Computed values

r²SCAN predicts that CaLaInBr₆ (P6̄) (remark: without LO-TO splitting) has a top zone-centre optical mode of 158 cm⁻¹.
r²SCAN gives NaPdSe (P4/nmm) a calculated band gap of 0.00 eV.
r2SCAN+rVV10 predicts that bismuth selenide (Bi₂Se₃) (C2/m) has a min. optical phonon freq. of 30 cm⁻¹ and a max. Gamma-point phonon frequency (incl. LO/TO splitting) of 192 cm⁻¹.
HSE06 gives cesium tungstate (Cs₂WO₄) (P3̄m1) a calculated band gap of 6.18 eV.
r²SCAN gives K₄CdP₂ (R3̄m) a ΔE_f of -0.47 eV per atom.
HSE06 gives Ag₂SrSiTe₄ (I222) a calculated direct gap E_g^dir of 0.12 eV.
r²SCAN gives HfPdSb (Pnma) a ΔE_f of -0.62 eV per atom.
In experiments on CsSb2F7 (C2/c), the volume is 18.58 Å³/atom (diffraction). r²SCAN gives CsSb2F7 (Fmm2) a volume of 19.9 A^3/atom.
Measurements on V2O5 (Pmmn) find an electronic permittivity of 4. r²SCAN predicts that V2O5 (P4/n) has an ion-clamped dielectric constant of 5.63.
In the lab, ThSiO4 (P21/c) shows a formation enthalpy of -2111 kJ/mol (by oxide melt solution calorimetry). r²SCAN gives ThSiO4 (P21/c) a ΔE_f of -3.61 eV per atom.
HSE06 predicts that Cd2P2Se6 (R-3) has a calculated direct gap E_g^dir of 2.32 eV.
HSE06 predicts that Zn₆SiO₈ (Cm) has a calculated direct gap E_g^dir of 2.17 eV, a density of 4.91 g/cm³ and an E_compound − E_competing phases of 150 meV per atom.
r2SCAN+rVV10 with independent particles and HSE06's gap, at long wavelengths gives K₃SbSe₃S (R3c) (gap: HSE06, wavelength: 589, thickness: 500) a zero-frequency IPA refractive index n(0) of 2.14 and a long-wavelength birefringence in the independent-particle approximation of 0.068.
r2SCAN+rVV10 predicts that Mg₂HgTe₃ (I4̄m2) has a calculated direct gap E_g^dir of 1.48 eV.
r2SCAN+rVV10 predicts that Cs₂PtC₂ (P3̄m1) has a net spin moment of 0.00 Bohr magnetons per atom.
r²SCAN predicts that CaMn₂As₂ (I4/mmm) has a volume of 20.4 A^3/atom.